DFT results

[r2SCAN+rVV10] In₃Co₃P₄ (space group P1), treated as non-magnetic: volume = 17.2 Å³ per atom
[DFT (r2SCAN)] Ir₄Fe₃B (space group P6₃/mmc): volume = 12.7 Å³ per atom
[DFT (r2SCAN)] ScMoN2 (space group R-3m): calculated Eg = 0.00 eV
[r2SCANh] LaVO4 (space group P21/c), no spin: calculated Eg = 4.91 eV [lab value: LaVO4 (monoclinic monazite, P21/c): band gap = 3.5 eV (powder)]
[DFT (r2SCAN)] Mn4GaGe3 (space group R3): net magnetization = 0.00 μB per atom
[hybrid DFT (HSE06)] TiK₃Te₃ (space group Cmce): calculated direct band gap = 2.23 eV
[r2SCAN+rVV10] Bi₃GaAg₃Sc (space group P4/nmm): volume = 22.8 Å³ per atom
[DFT (r2SCAN)] SrAgAl (space group Imm2): formation energy = -0.29 eV atom⁻¹
[DFT (r2SCAN)] Ga₈As₇N (space group F4̄3m): compression modulus = 77 GPa
[DFT (r2SCAN)] Fe₂Li₅N₄ (space group I222): volume = 9.6 Å³ per atom
[DFT (r2SCAN)] FeScSi (space group Pnma): largest atom-resolved magnetic moment = 2.43 μ_B, saturation magnetisation μ_0M_s = 0.00 T, magnitude of the spin polarization at the Fermi level = 0.00 %, energetic preference for ferromagnetism over the lowest-lying alternative ordering = -38 meV per magnetic atom
[DFT (r2SCAN)] NbSnO₃F(110) surface (space group Pna2₁): surface energy = 0.42 J/m2
[DFT (r2SCAN)] Zr2TiN4 (space group C2/m): net magnetization = 0.00 μB per atom
[DFT (r2SCAN)] TiGe₃N₅ (space group P3m1): density = 5.10 g/cm³, formation energy ΔEcp relative to the most competing phases = 90 meV atom⁻¹, cohesive energy Ec = 4.95 eV atom⁻¹
[r2SCAN+rVV10] SnMgTl₂Te₄ (space group C2/c): density = 6.01 g/cm³, formation energy ΔEcp relative to the most competing phases = 74 meV atom⁻¹, cohesive energy Ec = 2.91 eV atom⁻¹
[DFT (r2SCAN)] CuMoCa₂ (space group Pmc2₁): net magnetization = 0.00 μB per atom
[hybrid DFT (HSE06)] Mn7F12 (space group R-3): largest atom-resolved magnetic moment = 4.28 μ_B, saturation magnetisation μ_0M_s = 0.00 T, energetic preference for ferromagnetism over the lowest-lying alternative ordering = -20 meV per magnetic atom
[DFT (r2SCAN)] Fe₃MnNb₂ (space group P6₃/mmc): volume = 13.8 Å³ per atom
[DFT (r2SCAN)] GaCoIr₂ (space group Fm3̄m): E(lowest collinear) − E(spin spiral) = 0.0 meV per magnetic atom, twist rate of the spin spiral = 0 ° per nm, angle away from parallel or antiparallel alignment for the spiral's nearest rotating spins = 0.00 °, fraction of the spin-twist energy cost canceled by competing exchange interactions = 15 %
[r2SCAN+DMFT at 600 K with a fixed double counting, paramagnetic] Sr3NiPd8 (space group R3m), double counting: fixed, bands: r2scan, kelvin: 600: PM-state E_gap (DMFT) = 0.0 eV, largest persistent on-site moment along one axis in the paramagnetic DMFT solution = 0.94 μ_B, largest single-axis instantaneous local moment from dynamical mean-field theory = 1.03 μ_B
[DFT (r2SCAN)] Fe₄ZrHf (space group F4̄3m): largest atom-resolved magnetic moment = 2.49 μ_B, saturation magnetisation μ_0M_s = 0.96 T, magnitude of the spin polarization at the Fermi level = 6 %, energetic preference for ferromagnetism over the lowest-lying alternative ordering = 162 meV per magnetic atom
[G0W0@HSE06 with spin-orbit coupling] BiTlCd₄As₄ (space group P2/m), start: HSE06: energy margin of the class assignment at the G0W0 level = 0.32 eV, signed inversion gap at the G0W0 level (negative when bands are inverted) = -0.63 eV, lasting inversion energy E_inv at the G_0W_0 level = -0.32 eV
[DFT (r2SCAN)] K2Mg2Al2(OH)F11 (space group P212121): net magnetization = 0.00 μB per atom
[hybrid DFT (HSE06)] WMgNa₄O₆ (space group C2): calculated Eg = 5.08 eV
[DFT (r2SCAN)] CoPd2Pt (space group P-6m2): density = 13.63 g/cm³, cohesive energy Ec = 4.65 eV atom⁻¹, electronic DOS g(EF) = 0.964 per eV per atom
[PBEsol+DMFT at 600 K with a fixed double counting] PtNi₉ (space group P4/mmm), double counting: fixed, bands: pbesol, kelvin: 600: magnetic-ion contribution to the states at the poorer edge of the DMFT gap (0 if there is no gap or a wide band sets it) = 0.00 %
[r2SCAN+rVV10] HgP₂ (space group P6₃/mmc) (remark: the crystal is unstable): energy liberated on incorporation of O₂ = 6.10 eV per molecule
[DFT (r2SCAN)] V₂PdS₄ (space group C2/m): density = 4.82 g/cm³, formation energy ΔEcp relative to the most competing phases = 63 meV atom⁻¹, cohesive energy Ec = 4.56 eV atom⁻¹, electronic DOS g(EF) = 0.51 per eV per atom
[r2SCAN+U] InMnBO₅ (space group C2/c): calculated Eg = 2.33 eV
[r2SCAN+U] RuTiO₄ (space group I4₁md): calculated Eg = 0.00 eV
[DD-r2SCANH with spin-orbit coupling] VNbO₅ (space group P4/n): calculated Eg = 3.83 eV
[DFT (r2SCAN)] SrMnN2 (space group P21/c): largest atom-resolved magnetic moment = 1.92 μ_B, saturation magnetisation μ_0M_s = 0.00 T, magnitude of the spin polarization at the Fermi level = 0.00 %, energetic preference for ferromagnetism over the lowest-lying alternative ordering = -99 meV per magnetic atom